Calculated properties

1. SrCaFe2O6 (space group No. 123): TPSS total magnetic moment per atom 0.69 Bohr magnetons per atom
2. K2CdMnF6 (space group P4/mmm): r2SCAN meta-GGA total magnetic moment per atom 0.00 Bohr magnetons per atom
3. L10 NiFe, at 5 GPa: GGA-PBE total magnetic moment per atom 1.60 Bohr magnetons per atom [measured: Fe0.5Ni0.5 (alloy, Fm-3m) at ambient pressure: saturation moment per atom 1.65 μB (magnetisation)]
4. YZr2Co13C2 (space group P6/mmm): GGA-PBE total magnetic moment per atom 0.60 Bohr magnetons per atom
5. MnTa2O6 (space group P42/mnm), on the lattice of MgTa2O6: r2SCAN meta-GGA total magnetic moment per atom 0.56 Bohr magnetons per atom
6. Na2Mn3VO8 (space group No. 166), at 8 GPa: TPSS total magnetic moment per atom 0.68 Bohr magnetons per atom
7. Ca2FeO3Cl, 2D sheet, under an in-plane biaxial strain of +1%: PW91 total magnetic moment per atom 0.62 Bohr magnetons per atom
8. YGdO3 (space group No. 156), +2% [1-100] uniaxial strain, lateral dimensions fixed: GGA-PBEsol total magnetic moment per atom 1.40 Bohr magnetons per atom
9. Ti2CoSi (space group No. 216), under biaxial strain of -1% in the (001) plane: DFT-LDA total magnetic moment per atom 0.73 Bohr magnetons per atom
10. CsFeGaF6 (space group No. 74): r2SCAN meta-GGA total magnetic moment per atom 0.00 Bohr magnetons per atom
11. CdCr2S4 thiospinel, FM: GGA-PBE total magnetic moment per atom 0.86 Bohr magnetons per atom [measured: CdCr2S4 (spinel, Fd-3m): saturation moment per atom 0.793 μB (single crystal, 4.2 K, vapor transport grown)]
12. Co (space group No. 225), (110) in-plane biaxial strain of +1%, no out-of-plane cell relaxation: GGA-PBEsol total magnetic moment per atom 1.69 Bohr magnetons per atom [measured: unstrained Co (fcc, Fm-3m): saturation moment per atom 1.7 μB (approximate value)]
13. CuMnSb (space group No. 119), ε_[110] = +3%, uniaxial: BLYP total magnetic moment per atom 0.00 Bohr magnetons per atom
14. HfRu3 (space group No. 221): DFT-LDA (remark: doubtful) total magnetic moment per atom 0.00 Bohr magnetons per atom
15. WVMo2Te8 (space group No. 156): DFT-LDA total magnetic moment per atom 0.07 Bohr magnetons per atom
16. FeCo (space group No. 187), at the lattice parameters of FePd: revTPSS total magnetic moment per atom 2.34 Bohr magnetons per atom [measured: unstrained FeCo (phase not stated): saturation moment per atom 2.4 μB (293 K)]
17. LiFeAs (space group No. 129), FM: GGA-PBEsol total magnetic moment per atom 0.09 Bohr magnetons per atom
18. Ca2MnVO6 (space group No. 139): r2SCAN meta-GGA total magnetic moment per atom 0.00 Bohr magnetons per atom
19. Cu2Co3Pt (space group No. 65): GGA-PBEsol total magnetic moment per atom 0.84 Bohr magnetons per atom
20. MnTe2 (space group P63/mmc): rev-vdW-DF2 total magnetic moment per atom 0.85 Bohr magnetons per atom
21. CoMnV2O7 (space group C2): rev-vdW-DF2 total magnetic moment per atom 0.68 Bohr magnetons per atom
22. VSeO4 (space group P21/c), spins ferromagnetic: AM05+U total magnetic moment per atom 0.17 Bohr magnetons per atom
23. fcc Ni: GGA-PBE total magnetic moment per atom 0.66 Bohr magnetons per atom [measured: saturation moment per atom 0.616 μB (near 0 K)]
24. CrMnB8 (space group No. 12): r2SCAN meta-GGA total magnetic moment per atom 0.07 Bohr magnetons per atom